Computed values

MACE-MPA-0 (machine-learned potential) run on Sc6SnPbS [P3m1, trigonal] finished: formation energy = -0.69 eV/atom
Stillinger-Weber (force field) run on wurtzite HgTe [P63mc] finished: volume = 33.7 Å^3/atom; vs lab value: HgTe (F-43m): volume = 33.50 Å³/atom (diffraction)